C5H9O4PS (Pna21): theory against experiment

Volume
- calculated, r²SCAN+rVV10: 9.31 Å³/atom
- measured: 10.00 Å³/atom (292 K, diffraction)